rutile MnF2 [P42/mnm] | DFT (PBEsol) | elastic constant C33 161 GPa | elastic constant C44 25.8 GPa | elastic constant C66 66.7 GPa [lab value: C33 162.8 GPa (rutile, single crystal, ultrasonic light diffraction), C44 30 GPa (rutile, single crystal, ultrasonic light diffraction), C66 69.7 GPa (295 K, average of earlier room-temperature measurements)]
rutile CrO2 [P42/mnm] | rVV10 | volume 9.7 Å³/atom [lab value: volume 9.50 Å³/atom (diffraction)]
MoSi2-type OsAl2 | HSE06 hybrid DFT | lattice constant a 3.151 Å | lattice constant c 8.296 Å [lab value: a = 3.162, c = 8.302 Å]
orthorhombic BeSiN2 [Pna2_1] | vdW-DF2 | volume 8.7 Å³/atom [lab value: volume 8.36 Å³/atom (diffraction)]